1. tetragonal Al4Co2Ir [P4/mmm, tetragonal]: DFT-r2SCAN bulk modulus 157 GPa
2. orthorhombic CNORb [Pbcm, orthorhombic]: r2SCAN+rVV10 bulk modulus 25 GPa
3. CaCuO2 [C2/m]: r2SCAN+U bulk modulus 117 GPa [expt.: CaCuO2 (P4/mmm): bulk modulus 96 GPa]
4. Hf2MnCo [Fm-3m]: DFT-r2SCAN bulk modulus 163 GPa